HfNb3O8 in R-3m
functional: MACE-MPA-0 (machine-learned potential)
B_0: 280 GPa

2H-SiC in P63mc, -2.25% uniaxial strain along [11-20]
functional: HSE06@PBE
calculated VBM–CBM gap: 2.96 eV
measured: unstrained SiC (2H, P63mc): band gap = 3.2 eV

SnSeO5 in Pnma
functional: DFT (r2SCAN)
E_f: -0.94 eV atom⁻¹

Sn3Si5 in Pm
functional: PET-OMat-S (machine-learned potential)
shear modulus (VRH average): 31.12 GPa
Young's modulus E in the Hill approximation: 79.18 GPa

ScP2S4I in P4/mmm
functional: DFT-PBEsol
E_f: -0.54 eV atom⁻¹

open-framework Si (Si24), (100) plane strained biaxially by -3%
functional: DFT-PBE
elastic strain energy: 24.45 meV atom⁻¹
avg. in-plane stress (+ = tension): -6.084 GPa

CdHgPCl in Pmm2, (010) plane strained biaxially by +2.4%
functional: PBE+D3(BJ)
calculated VBM–CBM gap: 1.05 eV

Ca3Ru2O7 in I4/mmm
functional: MACE-MPA-0 (machine-learned potential)
B_0: 152 GPa

NaCl-type ZnTe
functional: DFT-PBEsol
atomic volume: 22.6 Å^3/atom
measured: ZnTe (F-43m): volume = 28.22 Å³/atom (diffraction)

TiSi2O6 in C222, +1.2% biaxial strain in the (100) plane
functional: DFT-PBE
remark: doubtful
reciprocal of the direction-averaged inverse hole effective mass: 2.063 mₑ

CsSrF3 in Pm-3m
functional: DFT-PBE
calculated VBM–CBM gap: 6.22 eV

CdIn2GeO6 in P-6m2
functional: r2SCAN+D3(BJ)
atomic volume: 12.9 Å^3/atom

Sn2SSe in P4/mmm, uniaxial strain ε = -0.8% along [100]
functional: SevenNet-0 (machine-learned potential)
lowest zone-center optical phonon frequency (negative if imaginary): -121.3 cm^-1

CsRbPb2Br6 in P4/mmm
functional: LAK
electron band mass: 0.25 mₑ

CaZrCd4Sb4 in P2/m
functional: PET-OMAD-S (machine-learned potential)
remark: doubtful: it relaxed to a cell whose proportions differ from the given one's by over 8%
B_0: 53 GPa

CuPt-ordered In2PAs in R3m
functional: DFT-PBEsol
remark: doubtful
C44: 25.07 GPa
Hill-averaged Poisson ratio: 0.294
empirically predicted hardness H_V: 4.275 GPa
aggregate compressional wave velocity V_P: 4.320 km s⁻¹
speed of sound (shear waves, polycrystal): 2.334 km s⁻¹
Debye temperature Θ_D from the average sound velocity: 259.1 K

SrAg4AsSb in R3m, uniaxial strain ε = -1.6% along [0001]
functional: DFT-PBEsol
density of states within about 0.2 eV of the Fermi energy: 0.145 states/eV per atom
elastic strain energy: 1.287 meV atom⁻¹
σ (uniaxial, tension positive): -1.187 GPa

Fe3Co3PtNi5 in Pm, uniaxial strain ε = -1.2% along [001]
functional: DFT-PBEsol
atomic volume: 11.0 Å^3/atom

In2GaP3 in P3m1
functional: GLLB-SC
reciprocal of the direction-averaged inverse hole effective mass: 0.203 mₑ

NaLi3H4 in Pmmm, +0.75% biaxial strain in the (100) plane
functional: SevenNet-0+D3(BJ) (machine-learned potential)
elastic strain energy: 0.361 meV atom⁻¹
avg. in-plane stress (+ = tension): 0.876 GPa

W3CoSi8 in Immm
functional: DFT-PBEsol
atomic volume: 13.1 Å^3/atom

ZrSiC2 in P3m1
functional: MACE-MPA-0 (machine-learned potential)
atomic volume: 13.5 Å^3/atom

In2PbP2 in Cmcm
functional: PET-OMAD-S (machine-learned potential)
B_0: 44 GPa

Li2SeP in R-3m, fixed Ag2SeP cell
functional: DFT-PBE
density of states within about 0.2 eV of the Fermi energy: 0.796 states/eV per atom
average Fermi velocity: 3.986 10⁵ m/s

NiPt in R-3m, (0001) plane strained biaxially by +2%
functional: SCAN
magnetic moment: 0.60 μB per atom
measured: unstrained NiPt (disordered, Fm-3m): saturation moment per atom = 0.25 μB (disordered, vibrating sample magnetometer)

Cd6PAs3 in R-3m
functional: DFT-PBEsol
a-axis length: 8.812 Å
unit-cell parameter c: 11.10 Å
ρ: 6.206 g cm⁻³
avg. NN distance r_NN: 2.682 Å

In3GaO6 in R3, (10-10) plane strained biaxially by +1.6%
functional: DFT-PBE
remark: doubtful
reciprocal of the direction-averaged inverse hole effective mass: 1.495 mₑ

YCoO3 in Pnma
functional: DFT-PBE
atomic volume: 10.5 Å^3/atom

Hf3N2O3 in Cmcm, uniaxial strain ε = -1.5% along [100]
functional: DFT (r2SCAN)
atomic volume: 13.9 Å^3/atom

Ge3Si5 in Amm2, (100) plane strained biaxially by +2%
functional: HSE06@PBE
calculated E_g (direct): 0.946 eV

Ga3AlO6 in Cm, -2% uniaxial strain along [010]
functional: DFT-PBEsol
longest Ga–neighbour distance in the first coordination sphere: 2.046 Å
average strain perpendicular to the loading direction: 0.514 %

MnFeNi6 in P4/mmm, (001) plane strained biaxially by -1.2%
functional: DFT-PBE
density of states within about 0.2 eV of the Fermi energy: 0.732 states/eV per atom
spin polarization around the Fermi energy: -41.18 %
max. atomic spin moment m_s: 3.314 μ_B
elastic strain energy: 2.635 meV atom⁻¹
avg. in-plane stress (+ = tension): -3.229 GPa